Computed values

Experimentally, unstrained Na6CdS4 (P63mc) has a band gap of 2.92 eV (diffuse reflectance). When Na6CdS4 (space group P63mc) (on the lattice of Na6FeS4) is calculated with DFT-HSE06, the calculated band-gap energy is 3.26 eV.
When Cs$_2$LiRhF$_6$ (space group Fm$\bar{3}$m) is calculated with DFT-HSE06, the volumetric mass density is 5.093 g/cm³, the ⟨d$_{NN}$⟩ is 2.242 angstrom, the a-axis lattice constant is 8.611 angstrom and the average distance from the Cs site to its 12 nearest neighbors is 3.048 angstrom.
When FeW$_3$ (space group Fm$\bar{3}$m) is calculated with DFT-PBEsol, the E$_f$ is 0.16 eV per atom.
When MgHg3S2Se2 (space group R3m) is calculated with DFT-PBEsol, the E$_f$ is -0.36 eV per atom.
We ran HSE06+D3 on monoclinic benzene (C$_6$H$_6$) (under an applied pressure of 0.5 GPa) and found that its lowest ω$_{opt}$(Γ) (< 0 if imaginary) is 51.93 cm^-1.
We ran MACE-MPA-0 (machine-learned potential) on BeLi$_2$SiTe$_4$ (space group I$\bar{4}$2m) and found that its bulk elastic modulus is 31 GPa.
We ran DFT-HSE06 on Ti2CoAl4 (space group Cm) and found that its E$_f$ is -0.23 eV per atom.
When CsRbCu2F6 (space group I422) (at 2 GPa) is calculated with MS-B86bl, the volume per atom is 16.0 Å³/atom.
When La2YAu3O6 (space group C2/m) is calculated with SevenNet-l3i5 (machine-learned potential) (remark: without LO-TO splitting), the highest-frequency Γ mode without LO–TO splitting is 607 cm^-1.
When ordered HfS$_{0.5}$Se$_{0.5}$Te (space group Pmm2) (under an applied pressure of 2 GPa) is calculated with DFT-r2SCAN, the maximum distance from Se to its first-shell neighbors is 2.778 angstrom and the (V − V$_0$)/V$_0$ is -4.636 %.
We ran TM on Sr$_4$Ag$_3$Sn (space group Pmm2) ((001)-plane biaxial strain: +2%) and found that its density of states within about 0.2 eV of the Fermi energy is 0.733 states/eV per atom.
When Cs2CaZn2S4 (space group C2/m) is calculated with DFT-HSE06, the calculated minimum direct band gap is 3.590 eV.
When cubic Laves phase PuPt$_2$ is calculated with HISS, the magnetic moment per atom is 1.72 μB/atom.
When TiSTe (space group I2$_1$2$_1$2$_1$) is calculated with DFT-r2SCAN, the hole effective mass (harmonic mean over directions) is 0.618 m0.
We ran DFT-HSE06 on Pt$_2$PbGa$_2$ (space group P6$_3$/mmc) and found that its lowest ω$_{opt}$(Γ) (< 0 if imaginary) is 47.07 cm^-1.
We ran TM on FeCoAs (space group P-62m) and found that its density of states within about 0.2 eV of the Fermi energy is 0.554 states/eV per atom, its spin polarization ratio near the Fermi energy is -64.31 % and its largest local spin magnetic moment μ$_{spin}$ is 2.053 Bohr magnetons.
We ran LDA (VWN) on PdPt$_4$ (space group C2/m) and found that its calculated band-gap energy is 0.00 eV.
We ran DFT-r2SCAN on NiZrGeAs (space group P4/nmm) (under an applied pressure of 2 GPa) and found that its magnetic moment per atom is 0.09 μB/atom.
We ran DFT-PBEsol on Pt$_3$CuNiAl$_3$ (space group I4mm) ((100)-plane biaxial strain: +2%) and found that its density of states within about 0.4 eV of the Fermi energy is 0.471 states/eV per atom, its energy difference ΔE with respect to the unstrained lattice is 8.269 meV atom⁻¹ and its average of the two in-plane principal stresses (tension taken as positive) is 5.219 GPa.
We ran v2-sregTM on FeZn$_6$Ga$_6$ (space group C2/m) and found that its density of states within about 0.4 eV of the Fermi energy is 0.396 states/eV per atom, its spin polarization ratio near the Fermi energy is -17.70 % and its largest local spin magnetic moment μ$_{spin}$ is 1.414 Bohr magnetons.
We ran SCAN0 on KGeVCl6 (space group C2) (spins up-up-down-down) (remark: doubtful) and found that its relative energy (FM start = 0) is -5.823 meV per V atom.
When CuSO4 (space group I-4) (on the lattice of AgSO4) is calculated with rMS-RPBEl (remark: doubtful: it relaxed to a cell whose proportions differ from the given one's by over 8%), the calculated band-gap energy is 0.96 eV.
When K$_2$SnCl$_4$I$_2$ (space group I4/mmm) is calculated with DFT-r2SCAN, the calculated band-gap energy is 1.79 eV.
When SnW3Se5Te3 (space group P3m1) is calculated with TM, the calculated band-gap energy is 0.00 eV.